First-principles data

AM05 predicts that cubic SrTiO3 (space group Pm-3m) has a cell volume per atom of 11.9 Å³/atom. As measured, SrTiO3 (Pm-3m) has a volume of 11.91 Å³/atom (diffraction).